Computed values

DFT-HSE06 run on Na4BeAlSi4O12Cl (space group I-4), neutral Si vacancy, 46-atom cell (remark: doubtful) finished: calculated largest gap near E_F = 1.905 eV, calculated energy of the lowest unoccupied state relative to the highest occupied state = 1.905 eV
PBE0 run on yttrium copper tin sulfide (Y3CuSnS7) (space group P6_3) finished: calculated largest gap near E_F = 3.345 eV, calculated energy of the lowest unoccupied state relative to the highest occupied state = 3.345 eV
r²SCAN+rVV10 run on Ba2ThCu2S5 (space group C2/m) finished: calculated largest gap near E_F = 1.000 eV, calculated energy of the lowest unoccupied state relative to the highest occupied state = 1.000 eV; vs expt.: band gap 1.86 eV (single crystal, single-crystal optical measurement)
DFT-HSE06 run on chalcopyrite copper aluminum ditelluride, Sn_{Te}, substituted fraction x = 1/16 finished: calculated largest gap near E_F = 1.162 eV, calculated energy of the lowest unoccupied state relative to the highest occupied state = 0.000 eV; vs expt.: undoped CuAlTe2 (I-42d): band gap 2.06 eV (approximate)
DFT-HSE06 run on barium cadmium hydride (Ba2CdH6) (space group I4/mmm), In_{Cd}, substituted fraction x = 1/5 finished: calculated largest gap near E_F = 1.956 eV, calculated energy of the lowest unoccupied state relative to the highest occupied state = 0.000 eV
DFT-HSE06 run on ordered Si0.5Ge0.25Sn0.25 (space group R3m) finished: calculated largest gap near E_F = 0.517 eV, calculated energy of the lowest unoccupied state relative to the highest occupied state = 0.517 eV
evGW@r²SCAN run on ordered Mg0.5Zn0.5S (space group P-4m2), neutral V_{S}, biaxial ε_∥ = +1.5% on (001), 32 atoms/cell finished: calculated largest gap near E_F = 3.875 eV, calculated energy of the lowest unoccupied state relative to the highest occupied state = 3.875 eV
r²SCAN+D3(BJ)-ATM run on Sc2HfSiO7 (space group Cm), neutral V_{O} (site 5 of 5), periodic cell with 44 atoms finished: calculated largest gap near E_F = 3.016 eV, calculated energy of the lowest unoccupied state relative to the highest occupied state = 1.853 eV
DFT-r2SCAN run on barium hafnium titanium oxide (Ba3HfTi2O9) (space group P-3m1), Ga_{Ti}, substituted fraction x = 1/6 finished: calculated largest gap near E_F = 2.801 eV, calculated energy of the lowest unoccupied state relative to the highest occupied state = 0.000 eV
r²SCAN+D3(BJ)-ATM run on rock-salt barium oxide (space group Fm-3m), Cs_{Ba}, substituted fraction x = 1/27 finished: calculated largest gap near E_F = 2.400 eV, calculated energy of the lowest unoccupied state relative to the highest occupied state = 0.000 eV; vs expt.: undoped BaO (Fm-3m): band gap 4.2 eV (single crystal)
DFT-HSE06 run on Ga6Al2As7Sb (space group Pmm2) finished: calculated largest gap near E_F = 1.354 eV, calculated energy of the lowest unoccupied state relative to the highest occupied state = 1.354 eV
r²SCAN0 run on Ba2Se3 (space group I41md), As substituting for Se (5-fold site), 1 in 18 finished: calculated largest gap near E_F = 1.896 eV, calculated energy of the lowest unoccupied state relative to the highest occupied state = 1.896 eV, total magnetic moment per cell = 1 Bohr magnetons, largest on-site spin moment = 0.355 Bohr magnetons